compound  symmetry  case  measured  method  remark  result
SrC2  C2/m  -  -  HSEsol  -  computed smallest direct gap 3.891 eV
CdHg4S2Se3  Imm2  -  -  r2SCAN  -  formation energy -0.3 eV/atom
Cd₂ZnSeTe₂  I4̄m2, no. 119  -  -  LAK  -  volume 33 Å³/atom
Ca2LaBiO6  C2/m  -  -  r2SCAN  without LO-TO splitting  highest zone-center phonon 639 cm-1
Mg₂PtO₄  Imma, no. 74  -  -  HSE12  -  computed smallest direct gap 3.440 eV
MgBeZn₂Se₄  P3m1, no. 156  -  -  PBEsol  -  bulk modulus 62 GPa
barium zinc oxysulfide  P3m1, no. 156  -  -  PET-MAD-S 1.6 (machine-learned potential)  -  lowest optical phonon at the zone centre (negative if imaginary) 84.17 cm⁻¹; mean lattice thermal conductivity at 300 K 3.317 W/(m K); lattice thermal conductivity across the c axis at 300 K 3.265 W/(m K); lattice thermal conductivity along the c axis at 300 K 3.421 W/(m K); mean lattice thermal conductivity at 300 K with a single isotope of each element 3.335 W/(m K)
Co₃NiSi₈  Pm3̄m, no. 221  ε_biax = +3% in the (110) plane  -  r2SCAN  -  density 4.903 g/cm³; mean distance to the nearest neighbour 2.313 Å; shortest distance from Co to its first shell of neighbours 2.309 Å; longest distance from Co to its first shell of neighbours 2.341 Å; strain normal to the (110) plane -2.662 %
InAl3P2As2  R3m  at 4 GPa  -  LDA  -  computed band gap 1.1 eV
KNaMg2Bi2  P4mm  -  -  r2SCAN  -  electron effective mass 0.08 m_e
Tl₃TeCl  C2/m, no. 12  -  -  r2SCAN  -  computed band gap 0.7 eV
ordered SrGaAlTe₀.₅S₃.₅  Cm, no. 8  under uniaxial strain of -2.4% in the [100] direction  -  r2SCAN  -  lattice constant a 10.60 Å; lattice constant b 10.73 Å; lattice constant c 6.063 Å; density 3.474 g/cm³; mean distance to the nearest neighbour 2.405 Å; shortest distance from S to its first shell of neighbours 2.263 Å
CuBiS₂  R3̄m, no. 166  -  CuBiS2 (Pnma): formation enthalpy = -138.2 kJ/mol (298 K, EMF)  RPA@r²SCAN  -  formation energy -0.3 eV/atom
Mo₃Ni₂  C2/m, no. 12  -  -  PET-OMat-S (machine-learned potential)  -  shear modulus (Hill average) 88.30 GPa; Young's modulus (Hill average) 234.9 GPa; Poisson's ratio (Hill average) 0.330; longitudinal speed of sound in a polycrystal 5.959 km/s; transverse speed of sound in a polycrystal 2.999 km/s; elastic Debye temperature 418.4 K
PbB2HfO6  R-3  -  -  HSE06  -  formation energy -2.6 eV/atom
MgCd4Te2S3  Cm  -  -  PBEsol  -  hole mass (harmonic mean over directions) 0.280 m_e; highest zone-centre vibration of the computed cell 339.9 cm⁻¹; energy of mixing from MgCd4Te5 and MgCd4S5 in the Imm2 structure 33.21 meV/atom
MgCu₂GeTe₂Se₂  Fmm2, no. 42  -  -  N12  -  volume 25 Å³/atom
Ba₂SrMg  P4/mmm, no. 123  -  -  r2SCAN  -  resistivity from phonons at 300 K (in the basal plane) 54.19 μΩ cm; resistivity from phonons at 300 K (along c) 72.61 μΩ cm; electron-phonon coupling constant λ 0.352; electrons' mean free path at 300 K 5.529 nm
V₂Al₃Zn₃  C222, no. 21  -  -  PBEsol+SOC  -  density of states within about 0.4 eV of the Fermi level 0.769 states/eV per atom; largest spin moment on one atom 0.582 μB; largest orbital moment on one atom, in size 0.008 μB
W₄Al₃  I4/mmm, no. 139  -  -  PET-OMat-S (machine-learned potential)  without LO-TO splitting  highest zone-center phonon 366 cm-1
Na₂GeN₂  I4/mmm, no. 139  ε_biax = +1.5% in the (100) plane  -  HSE06  -  computed band gap 1.4 eV
Ge5Si2C  P3m1  -  -  HISS  -  density of states within about 0.2 eV of the Fermi level 0.030 states/eV per atom
MnP-type tungsten monophosphide  Pnma, no. 62  -  volume = 14.39 Å³/atom (diffraction)  GAM  -  volume 13 Å³/atom
ordered Hg₀.₂₅Zn₀.₇₅Se₀.₂₅Te₀.₇₅  Pmm2, no. 25  shear strain of +1.12% between the [100] and [010] directions  -  SevenNet-l3i5 (machine-learned potential)  -  energy relative to the unstrained cell 0.121 meV/atom; shear stress 0.116 GPa